Computed values

Task: estimate the DFT-HSE06 result for the (001) surface of RaAg2SnSe4 (I222) (8.5 Å film).
Answer: calculated smallest direct gap 1.988 eV

Task: estimate the RS-DDH result for HfS2 (#12).
Answer: calculated band gap 1.85 eV
Experiment gives HfS2 (1T, CdI2-type, P-3m1) a band gap of 1.99 eV (300 K, optical absorption).

Q: What does DFT-PBEsol give for Zr3Co2PtAl3 (P-62m)?
A: The elastic constant C33 is 188.8 GPa, the elastic constant C44 is 91.92 GPa, the Poisson's ratio (Hill average) is 0.321, the longitudinal speed of sound in a polycrystal is 5.650 km/s, the transverse speed of sound in a polycrystal is 2.901 km/s and the elastic Debye temperature is 383.2 K.

Q: What does DFT-PBEsol give for a Ga atom occupying a Ti lattice site (Ga_Ti) in Ti3AlC (#221) (1 in 24)?
A: The substitution energy is 1.89 eV.

Q: What does DFT (LDA) give for TiMo2AlC2 MAX phase?
A: The density of states within about 0.4 eV of the Fermi level is 0.444 states/eV per atom.

Q: What does DFT-HSE06 give for YNiIn2 (#63)?
A: The calculated band gap is 0.00 eV.

Task: estimate the PET-OMat-S (machine-learned potential) result for a Sb atom occupying a Si lattice site (Sb_Si) in BaScSi (#129) (1 in 8).
Answer: substitution energy -0.72 eV

Task: estimate the DFT-r2SCAN result for a neutral Mo-on-Te antisite in Mo2S3Te (Pmc21) (24-atom cell).
Answer: calculated widest gap near the Fermi level 0.226 eV and calculated gap between filled and empty levels 0.226 eV